First-principles data

HSE06 predicts that TaMoNiAl in F-43m has an energy of formation of -0.19 eV/atom.
GGA-PBEsol predicts that Ba3Sr2SnS6 in C2 has an energy of formation of -1.87 eV/atom.
r2SCAN+SOC predicts that NbSi4C5 in P3m1 has an energy of formation of -0.16 eV/atom.
LDA predicts that HfSi2GeO8 in Cmm2 has an energy of formation of -2.88 eV/atom.
HSE06 predicts that magnesium metavanadate in C2/m has an energy of formation of -2.54 eV/atom. In the lab, it shows a formation enthalpy of -2202 kJ/mol (298 K).
HSE06 predicts that Mg5S3Se2 in Cm has a highest zone-centre vibration of the computed cell of 365.9 cm⁻¹.
GGA-PBEsol gives BaSrCaWO6 in I-4 a theoretical band gap of 3.04 eV.
r2SCAN+rVV10 predicts that RuAl5 in P4/mmm has a theoretical band gap of 0.00 eV.
r²SCAN gives Ba3CdN2O in P4/mmm a volume of 23.2 Å³/atom.
GGA-PBEsol predicts that magnesium selenide in P42/mnm has a theoretical band gap of 2.51 eV. Measurements on MgSe (zincblende, F-43m) find a band gap of 4.0 eV.
HISS+SOC gives Zn3CdTe4 in Amm2 (remark: without LO-TO splitting) a top optical phonon of 188 cm-1.
GGA-PBEsol predicts that NbAl5 in P6322 has a phonon-limited resistivity at 300 K of 71.8 μΩ cm.
GGA-PBEsol predicts that IrBiS in P213 (remark: without LO-TO splitting) has a top optical phonon of 330 cm-1. As measured, IrBiS (P213) has a highest zone-centre phonon of 328.8 cm⁻¹ (single crystal, 295 K, Raman).
EAM (force field) gives AgCu2Al2 in P3m1 a lowest optical phonon at the zone centre (negative if imaginary) of 97.90 cm⁻¹.
GGA-PBEsol predicts that orthorhombic bismuth metasilicate in Cmc21 (-1% (100) biaxial strain) has a static permittivity of 31.2. As measured, unstrained Bi2SiO5 (orthorhombic, Cmc21) has a static permittivity of 30.
r²SCAN gives La4PAsSb2 in P2/m a density of states within about 0.2 eV of the Fermi level of 0.071 states/eV per atom.